triclinic Bi6Ti3WO18 (P1)
functional: r2SCAN shifted to the HSE06 gap
n∞: 2.38
optical dielectric constant: 5.68
n at 589 nm: 2.47
optical anisotropy Δn in the long-wavelength limit: 0.056
Δn(589 nm): 0.067
Abbe value: 21

triclinic AgSbH2F8 (P-1)
functional: r2SCAN+rVV10 shifted to the HSE06 gap
n∞: 1.46
optical dielectric constant: 2.14
n at 589 nm: 1.47
optical anisotropy Δn in the long-wavelength limit: 0.037
Δn(589 nm): 0.038
Abbe value: 78

orthorhombic InAsS3 (Pnma)
functional: r2SCAN+rVV10 shifted to the HSE06 gap
n∞: 2.85
optical dielectric constant: 8.10
n at 589 nm: 3.37
optical anisotropy Δn in the long-wavelength limit: 0.226
Δn(589 nm): 0.315
optical absorption edge at 1 μm⁻¹ (direct transitions only): 1.89 eV

monoclinic GaPO4 (Cc)
functional: r2SCAN shifted to the HSE06 gap
n∞: 1.57
optical dielectric constant: 2.46
n at 589 nm: 1.58
optical anisotropy Δn in the long-wavelength limit: 0.011
Δn(589 nm): 0.012
Abbe value: 75
experiment: GaPO4 (P3121): electronic permittivity = 2.57 (optical); GaPO4 (quartz type, P3121): refractive index = 1.603 (at 589 nm)

orthorhombic Na2Eu(CO3)F3 (Pbca)
functional: r2SCAN shifted to the HSE06 gap
n∞: 1.58
optical dielectric constant: 2.49
n at 589 nm: 1.63
optical anisotropy Δn in the long-wavelength limit: 0.156
Δn(589 nm): 0.219
Abbe value: 9.6

monoclinic AgHgBrF2 (P2_1/m)
functional: r2SCAN+rVV10 shifted to the HSE06 gap
n∞: 2.04
optical dielectric constant: 4.18
n at 589 nm: 2.18
optical anisotropy Δn in the long-wavelength limit: 0.283
Δn(589 nm): 0.361
optical absorption edge at 1 μm⁻¹ (direct transitions only): 2.02 eV

orthorhombic SrCa2H6 (Immm)
functional: r2SCAN shifted to the HSE06 gap
n∞: 1.84
optical dielectric constant: 3.40
n at 589 nm: 1.91
optical anisotropy Δn in the long-wavelength limit: 0.002
Δn(589 nm): 0.003
optical absorption edge at 1 μm⁻¹ (direct transitions only): 4.03 eV

monoclinic MnSbO2At (P2_1/m)
functional: r2SCAN+rVV10 shifted to the HSE06 gap
n∞: 2.42
optical dielectric constant: 5.85
n at 589 nm: 2.62
optical anisotropy Δn in the long-wavelength limit: 0.213
Δn(589 nm): 0.270
optical absorption edge at 1 μm⁻¹ (direct transitions only): 2.67 eV